According to r2SCAN+rVV10, Au₂Se (P3̄m1, No. 164) has a near-Fermi-level density of states (DOS, window half-width ≈ 0.2 eV) of 0.515 states/eV per atom and an average electron speed at the Fermi level of 8.688 10⁵ m/s.
According to r2SCAN+SOC, rock-salt LaS has a near-Fermi-level density of states (DOS, window half-width ≈ 0.2 eV) of 0.527 states/eV per atom.
At the HSE06 level, MnAl₄ (I4/m, No. 87) shows a near-Fermi-level density of states (DOS, window half-width ≈ 0.2 eV) of 0.385 states/eV per atom, a spin polarization near EF of -26.97 % and a largest local magnetic moment (spin contribution) of 4.072 μB.
According to SCAN, Rh₄Ni₂In₂BC (I4/mmm, No. 139) has a near-Fermi-level density of states (DOS, window half-width ≈ 0.2 eV) of 0.436 states/eV per atom.
According to HSE06, WCo₄ (I4/m, No. 87) has a near-Fermi-level density of states (DOS, window half-width ≈ 0.2 eV) of 0.295 states/eV per atom, a spin polarization near EF of -65.17 % and a largest local magnetic moment (spin contribution) of 1.627 μB.
At the OFR2 level, Ba₃LaCu₄ (P4/mmm, No. 123) shows a near-Fermi-level density of states (DOS, window half-width ≈ 0.2 eV) of 0.954 states/eV per atom.
According to PBEsol+SOC, InGaSb₂ (Cmmm, No. 65) has a near-Fermi-level density of states (DOS, window half-width ≈ 0.2 eV) of 0.504 states/eV per atom.
At the PBEsol level, ZrPtGe₂ (P4/nmm, No. 129) shows a near-Fermi-level density of states (DOS, window half-width ≈ 0.2 eV) of 0.484 states/eV per atom.
At the LDA level, Y₄AsN₂Se (P2/m, No. 10) shows a near-Fermi-level density of states (DOS, window half-width ≈ 0.2 eV) of 0.247 states/eV per atom.
According to r²SCAN, Nb₄VRh₅ (P4/mmm, No. 123) has a near-Fermi-level density of states (DOS, window half-width ≈ 0.2 eV) of 0.867 states/eV per atom.
At the OFR2 level, W₂RuPd₂Si₄ (P3m1, No. 156) shows a near-Fermi-level density of states (DOS, window half-width ≈ 0.2 eV) of 0.387 states/eV per atom.
According to LDA, CaFe₂Si₂ (I4/mmm, No. 139) (uniaxially strained by -2% along [001]) has a near-Fermi-level density of states (DOS, window half-width ≈ 0.2 eV) of 0.782 states/eV per atom and a largest local magnetic moment (spin contribution) of 0.000 μB.
At the HSE06 level, Sc₂Se (P3̄m1, No. 164) shows a near-Fermi-level density of states (DOS, window half-width ≈ 0.2 eV) of 0.684 states/eV per atom.
At the PBEsol level, NpS (Fm3̄m, No. 225) (+1.6% isotropic strain within the (001) plane) shows a near-Fermi-level density of states (DOS, window half-width ≈ 0.2 eV) of 3.087 states/eV per atom, an average electron speed at the Fermi level of 1.128 10⁵ m/s, a spin polarization near EF of 78.90 %, a largest local magnetic moment (spin contribution) of 3.639 μB and an average in-plane stress (tensile positive) of 4.602 GPa. As measured, unstrained NpS (Fm-3m) has an ordered moment of 0.7 μB (for Np).
At the MN12-SX level, W (Fd-3m) (+0.75% biaxial strain in the (001) plane) shows a near-Fermi-level density of states (DOS, window half-width ≈ 0.2 eV) of 0.860 states/eV per atom.
According to r2SCAN+SOC, Sc3Au2Al4 (C2/m) has a near-Fermi-level density of states (DOS, window half-width ≈ 0.2 eV) of 0.560 states/eV per atom.